CdI2-type iridium ditelluride
functional: r²SCAN+rVV10
volume: 24.4 Å³/atom
measured: IrTe2 (C2): volume = 23.77 Å³/atom (100 K, diffraction)

Bi10O24Se3 in No. 5
functional: r²SCAN
volume: 15.5 Å³/atom

ZnTaO3F in P-1
functional: r²SCAN
volume: 12.7 Å³/atom

GeNb3S6 in P63/mcm
functional: r²SCAN
volume: 19.8 Å³/atom
measured: volume = 19.47 Å³/atom (diffraction)

MgBi4S7 in No. 8
functional: r²SCAN+rVV10
volume: 24.6 Å³/atom

ZrGe2O6 in No. 15
functional: r²SCAN
volume: 14.2 Å³/atom

SnCa3Si2O9 in No. 14
functional: r²SCAN
volume: 12.8 Å³/atom

skutterudite rhodium triphosphide
functional: r²SCAN
volume: 16.2 Å³/atom

ZrSc2N3 in No. 71
functional: r²SCAN
volume: 11.6 Å³/atom

RhAsSe in No. 198
functional: r²SCAN
volume: 17.7 Å³/atom

ZrSr2O4 in No. 55
functional: r²SCAN
volume: 15.0 Å³/atom

InSc8S4 in No. 87
functional: r²SCAN
volume: 20.7 Å³/atom